DFT results

| Crystal | Space group | Case | Method | V/N [Å^3/atom] | experiment |
|---|---|---|---|---|---|
| C2Cs2Pd | P-3m1 | - | r2SCAN | 29.6 | volume = 29.02 Å³/atom (diffraction) |
| AgAuCuIn | Pmm2 | (2,2) superlattice | PBE | 17.6 | - |